When the (211) surface of cubic perovskite BaMoO3 (space group Pm-3m) is calculated with r2SCAN+rVV10, the γ_surf is 1.65 J m⁻².
When Nb₄Cu₁₂Te₁₅Se (space group No. 160) is calculated with HSEsol, the cell volume per atom is 25.6 Å³ per atom.
When Sc3Pt2In3 (space group Cmcm) is calculated with r2SCAN meta-GGA, the calculated band gap is 0.00 eV.
We ran r2SCAN meta-GGA on Ti₄C₃N (space group No. 221) and found that its elastic shear modulus is 210 GPa and its elastic modulus is 502 GPa.
When a Sn atom occupying an As lattice site in AsIO₅ (space group No. 9) is calculated with r2SCAN, against HSE06's band edges, the energy of the defect's acceptor level (E_VBM = 0) is 0.96 eV and the distance of the deepest charge transition level from the closer band edge is 0.96 eV.
We ran r2SCAN meta-GGA on intermetallic Pd₆AgHg₅ (space group No. 10) and found that its density is 14.05 g/cc, its energy relative to the most stable decomposition products is -6 meV atom⁻¹, its cohesive energy is 2.71 eV/atom and its density of states at the Fermi level is 0.23 per eV per atom.
When lead sesquioxide (space group No. 14) is calculated with G0W0 with spin-orbit coupling, the calculated band gap is 2.19 eV.
We ran r2SCAN meta-GGA on a (313̄)-oriented surface of yttrium indium nitride YIn₃N₄ (space group No. 8) and found that its γ_surf is 1.38 J m⁻².
When intermetallic Ag₈Sn₃ (space group No. 12) is calculated with r2SCAN meta-GGA, the elastic shear modulus is 18 GPa and the elastic modulus is 52 GPa.
We ran r2SCAN meta-GGA on a (101)-oriented surface of hafnium tungsten silicide HfWSi (space group No. 62) and found that its γ_surf is 2.56 J m⁻².
We ran r2SCAN meta-GGA on intermetallic CaAgZn (space group No. 12) and found that its cell volume per atom is 21.8 Å³ per atom.
When a (101̄1)-oriented surface of scandium hafnium nitride ScHfN₂ (space group No. 194) is calculated with r2SCAN+rVV10, the work function φ is 3.30 eV.
When a neutral vacancy on the Ga sublattice in magnesium gallium telluride MgGa₂Te₄ (space group No. 82) is calculated with r2SCAN+rVV10, the ΔM_tot per vacancy is 1 μB.
When Na2AuSb (space group Cmcm) is calculated with HSE06 hybrid DFT, the calculated band gap is 0.66 eV.
We ran the study of a defect in HSE06 (with r2SCAN+rVV10's lattice and size correction) on a Ta atom occupying a Sr lattice site in Sr₂SBr₂ (space group No. 164) and found that its EC − ED (HSE06) is 1.66 eV and its HSE06-calculated depth ΔE of the deepest defect level from the closer of Ec and Ev is 2.08 eV.
Measurements on YTaO4 (P2/c) find a volume of 12.21 Å³/atom (diffraction). When fergusonite yttrium tantalate (space group No. 15) is calculated with HSE06 hybrid DFT, the cell volume per atom is 12.2 Å³ per atom.
We ran r2SCAN meta-GGA on the (111) surface of Sr4Nb5O15 (space group C2/m) and found that its γ_surf is 1.16 J m⁻².
We ran r2SCAN meta-GGA on a (100)-oriented surface of bismuth scandium sulfide BiSc₃S₆ (space group No. 11) and found that its γ_surf is 0.57 J m⁻².
We ran GGA-PBEsol on intermetallic Sc₆Co₅ (space group No. 139) and found that its elastic shear modulus is 42 GPa and its elastic modulus is 112 GPa.
When orthorhombic zinc silicon nitride is calculated with DD-r2SCANH with spin-orbit coupling, the calculated band gap is 5.57 eV.
We ran r2SCAN meta-GGA on the Ag₂BaSiS₄ (001) surface (space group No. 121) and found that its γ_surf is 0.37 J m⁻².
We ran GGA-PBEsol on a (100)-oriented surface of niobium antimonide Nb₃Sb (space group No. 223) and found that its work function φ is 3.94 eV.
When a (011)-oriented surface of titanium platinum carbide Ti₃PtC (space group No. 63) is calculated with r2SCAN meta-GGA, the work function φ is 3.95 eV.
We ran HSE06 hybrid DFT on the barium dysprosium oxide Ba₃Dy₂O₆ (space group No. 139) (remark: 4f levels left out) and found that its calculated band gap is 4.07 eV.